Lattice constant a: calculated and measured

### LaOs2Al2B (P4/mmm)
| source | value | notes |
|---|---|---|
| DFT-PBEsol | 4.208 Å | calculated |
| DFT-r2SCAN | 4.231 Å | calculated |
| measured | 4.207 Å | single crystal |

### HgZnC4N4S4 (I-4)
| source | value | notes |
|---|---|---|
| DFT-r2SCAN | 11.13 Å | calculated |
| measured | 11.032 Å | X-ray diffraction |
| measured | 11.091 Å | 293 K, diffraction |
| measured | 11.08 Å | - |

### Ti4O5 (I4/m)
| source | value | notes |
|---|---|---|
| DFT-r2SCAN | 6.596 Å | calculated |
| DFT-PBE | 6.635 Å | calculated |
| measured | 6.594 Å | ordered tetragonal superstructure, long annealed at 700 and 400 C |
| measured | 6.632 Å | tetragonal, phase stable below 720 C, X-ray diffraction |

### SrCrF6 (R-3m)
| source | value | notes |
|---|---|---|
| DFT-r2SCAN | 7.103 Å | calculated |
| DFT-PBEsol | 7.1 Å | calculated |
| measured | 7.109 Å | diffraction |